First-principles data

According to r2SCAN meta-GGA, β-BaZn2As2 has a theoretical energy gap of 0.00 eV. Experiment gives it a band gap of 0.23 eV (tetragonal ThCr2Si2-type (beta), ceramic, four-probe dc conductivity).
At the r2SCAN meta-GGA level, TaMoCSi (R3m, rhombohedral) (+1.6% biaxial strain in the (0001) plane) shows a relative change in the (0001) interplanar spacing of -2.104 %.
At the DFT (PBE) level, Ag3Cu3Sn2 (Pmm2, orthorhombic) (remark: doubtful: it includes the strain energy of another functional's geometry) shows a heat of formation of 0.07 eV atom⁻¹.
According to DFT (PBEsol), Ba2CaWO6 (barium calcium tungsten oxide) (I4/m, tetragonal) (-1.5% biaxial strain in the (110) plane) (remark: doubtful) has a hole effective mass (harmonic mean over directions) of 2.241 m₀.
According to DFT (PBEsol), ZnS (zinc monosulfide) (P63/mmc, hexagonal) has a relative total energy (Cm phase taken as zero) of 293.3 meV per atom.
At the DFT (PBEsol) level, LiFeP (P4/nmm) (-1.5% uniaxial strain along [001]) (remark: without LO-TO splitting) shows a highest Γ-point phonon frequency of 425 cm-1.
According to HSE06 hybrid DFT, TaMo2ReS8 (Pmm2, orthorhombic) has a theoretical energy gap of 1.22 eV.
At the MACE-MPA-0+D3(BJ) (machine-learned potential) level, InGaAl2N4 (P-42m, tetragonal) (at 7.5 GPa) shows a lowest optical-branch frequency at the BZ center (negative for an imaginary mode) of 144.4 cm-1.
According to DFT-LDA, NbSi3C4 (P3m1) has a DOS within ~0.2 eV of EF of 0.321 states/eV per atom.
According to DFT (PBEsol), WMo3S3Te5 (Pm, monoclinic) (+1.6% biaxial strain in the (001) plane, other dimensions held) has a theoretical energy gap of 0.48 eV.
According to DFT (PBE), Na4Cr4PAs3 (Pmm2) (+0.8% uniaxial strain along [001]) has a DOS within ~0.4 eV of EF of 0.509 states/eV per atom, a spin polarization near EF of -11.97 % and a maximum local spin moment of 2.283 Bohr magnetons.
According to BLYP, BaCaMoWO8 (I-4, tetragonal) has a heat of formation of -2.79 eV atom⁻¹.
According to DFT (PBEsol), TiWO5 (I4mm) has a heat of formation of -2.44 eV atom⁻¹.
According to PET-OMAD-S (machine-learned potential), wurtzite MgO (P63mc) (-2% biaxial strain in the (10-10) plane) has a lowest optical-branch frequency at the BZ center (negative for an imaginary mode) of 186.4 cm-1.
According to PET-OMAD-S (machine-learned potential), GaSc3O6 (R3, rhombohedral) (+2% biaxial strain in the (0001) plane) has a mean atomic volume of 11.3 A^3/atom.
According to MACE-MPA-0 (machine-learned potential), HgMg4S3Se2 (R3m) has a bulk modulus K of 50 GPa.